Computed values

Calculations on Ge2NbTi (Cmmm) with PET-OMAD-S (machine-learned potential) yield a volume of 16.1 Å3/atom.
Calculations on CoPd3Si4 (Pm) with DFT (PBE) yield a ΔEf of -0.53 eV atom⁻¹.
Calculations on BaCo2CN (Fmmm) (+3% biaxial strain in the (001) plane) with MACE-MPA-0 (machine-learned potential) yield a volume of 17.8 Å3/atom.
With MACE-MPA-0 (machine-learned potential), we obtain for AgSbSe2 (P3m1) a ΔEf of -0.10 eV atom⁻¹. Experimentally, AgSbSe2 (Fm-3m) has a formation enthalpy of -91 kJ/mol (298 K, EMF).
Calculations on magnesium metasilicate (R32) with rigid-ion Morse (force field) yield a volume of 9.1 Å3/atom. Measurements on MgSiO3 (Pbca) find a volume of 10.39 Å³/atom (diffraction).
Calculations on InGaPAs (Cm) with HSE06@PBE yield a calculated E_gap of 0.84 eV.
Calculations on GaInP2 (P3m1) (-1.2% biaxial strain in the (0001) plane) with HSE06@PBE yield a calculated smallest direct gap of 1.508 eV. As measured, unstrained Ga0.5In0.5P (alloy, F-43m) has a band gap of 1.9 eV (298 K, direct, random alloy (disordered Ga/In)).
With revPBE, we obtain for LaSb5O12 (R-3m) (-2.4% biaxial strain in the (0001) plane) a volume of 15.0 Å3/atom. In experiments on unstrained LaSb5O12 (R-3m), the volume is 13.96 Å³/atom (293 K, diffraction).
Calculations on CsLu2RbSe4 (P1) with DFT-LDA (remark: doubtful) yield an electron effective mass m* of 0.46 m0.
Calculations on AsO7SbSi (P6_3) (at 20 GPa) with SevenNet-l3i5 (machine-learned potential) yield a volume of 11.2 Å3/atom.
Calculations on Sn2Re2S7Se (Pm) with DFT (PBE) yield a density of states N(E) averaged over approximately EF ± 0.4 eV of 0.365 states/eV per atom.
Calculations on Sn7Si (P3m1) with r2SCAN meta-GGA yield a mass density of 5.367 g/cc, an avg. NN distance rNN of 2.752 Å, a lattice parameter a of 4.535 Å, a c-axis length of 14.93 Å and a mean bond length between the Sn site and its 4 nearest neighbours of 2.797 Å.
With rev-vdW-DF2, we obtain for MoSe2Te2W (Pm) a ΔEf of -0.30 eV atom⁻¹.
Calculations on MnO4W (Cmmm) with DFT (PBE) yield a ΔEf of -1.96 eV atom⁻¹. In experiments on MnO4W (P2/c), the formation enthalpy is -1305 kJ/mol, or -2.255 eV/atom (powder, 298.15 K).
With optB88-vdW, we obtain for Sr2TiRuO6 (I4/m) a density of states N(E) averaged over approximately EF ± 0.2 eV of 0.331 states/eV per atom, a spin polarization P close to the Fermi level of -44.18 % and a largest local magnetic moment (spin contribution) of 1.161 μ_B.
Calculations on CrN3Ta2 (P-6m2) (at 4 GPa) with DFT-LDA yield a calculated E_gap of 0.00 eV.